Computed values

At the HSE03 level, SrBi2O4 (C2/m) (at 3 GPa) shows a calculated minimum direct band gap of 3.450 eV.
At the r²SCAN+SOC level, double perovskite La2LiO6Ta (+3.6% [100]/[010] shear strain) shows a strain energy of 2.539 meV per atom and a τ of 1.750 GPa.
According to r²SCAN, AsAuF6 (Fm-3m, No. 225) has an a-axis lattice constant of 8.415 Å, a crystallographic density D_x of 4.301 g/cm³ and a mean nearest-neighbor separation of 1.841 Å.
At the PET-OMAD-S (machine-learned potential) level, ZrNb2MoGe4 (R-3m) (remark: without LO-TO splitting) shows a highest Γ-point phonon frequency of 261 cm^-1.
At the r²SCAN+D3(BJ)-ATM level, the magnesium scandium oxide Mg2Sc6O (Fm-3m, No. 225) ((001)-plane biaxial strain: -3.6%, cell clamped out of plane) shows a density of electronic states g(E) within roughly 0.2 eV on either side of the Fermi level of 0.908 states/eV per atom, a strain energy of 27.77 meV per atom and a direction-averaged in-plane stress σ_ip (positive for tension) of -6.549 GPa.
At the AM05 level, Ge2HgS2Te (P-3m1, No. 164) (under an applied pressure of 3 GPa) shows a density of electronic states g(E) within roughly 0.2 eV on either side of the Fermi level of 0.109 states/eV per atom.
At the rSCAN level, the titanium manganese sulfide Ti3MnS6 (R-3, No. 148) shows a density of electronic states g(E) within roughly 0.2 eV on either side of the Fermi level of 0.338 states/eV per atom, a spin polarization near E_F of -41.35 % and a largest single-site spin moment (m_max) of 3.700 Bohr magnetons.
At the r²SCAN+D3(BJ) level, C2H5N3O3 (Cc, No. 9) (under an applied pressure of 4 GPa) shows a d_max from O to its first coordination shell of 1.242 Å and a change in cell volume of -11.79 %.
At the r²SCAN level, the Cr-Ni-Al compound CrNi2Al3 (P4/mmm, No. 123) (remark: not the ground state) shows a density of electronic states g(E) within roughly 0.4 eV on either side of the Fermi level of 0.473 states/eV per atom and a largest single-site spin moment (m_max) of 2.744 Bohr magnetons.
At the r²SCAN level, the copper bismuth oxide Cu3BiO4 (I-42m, No. 121) shows a crystallographic density D_x of 8.209 g/cm³, a mean nearest-neighbor separation of 2.041 Å, an a-axis lattice constant of 5.439 Å, a cell parameter along the c axis of 6.340 Å and an average distance from the O site to its 3 nearest neighbors of 1.998 Å.
At the r²SCAN level, Cd4Pd2GaAl (P-6m2) (-2.4% biaxial strain in the (0001) plane) shows a (0001) out-of-plane strain of 1.897 %.
At the r²SCAN level, UCuAs2 (P4/nmm) shows a magnetic moment per atom of 0.61 μB/atom. Measurements on it find a saturation moment per atom of 0.3175 μB (single crystal, magnetisation).
At the HISS level, the zirconium titanium oxide ZrTi4O10 (P-3m1, No. 164) shows a calculated electronic band gap of 4.71 eV. As measured, Ti0.8Zr0.2O2 (I41/amd) has a band gap of 3.29 eV (nanostructure, UV/vis spectroscopy).
According to EAM (force field), the Fe-Co compound Fe7Co2 (P-3m1, No. 164) has a G_Hill of 76.18 GPa, a Young's modulus E in the Hill approximation of 200.3 GPa, a single-crystal elastic constant C11 of 315.1 GPa, a single-crystal elastic constant C12 of 127.0 GPa, a single-crystal elastic constant C13 of 97.98 GPa and a single-crystal elastic constant C33 of 345.0 GPa.
According to EAM (force field), CoNi5Al (I4mm) has a cell volume per atom of 11.6 Å^3/atom.
At the GGA-PBEsol level, CrO10Si4Sr (P4/ncc, No. 130) shows a crystallographic density D_x of 3.157 g/cm³, a mean nearest-neighbor separation of 1.690 Å, an a-axis lattice constant of 7.441 Å, a cell parameter along the c axis of 15.65 Å and an average distance from the Sr site to its 4 nearest neighbors of 2.507 Å. When it is measured, a = 7.456, c = 15.541 Å (single crystal, single-crystal X-ray diffraction).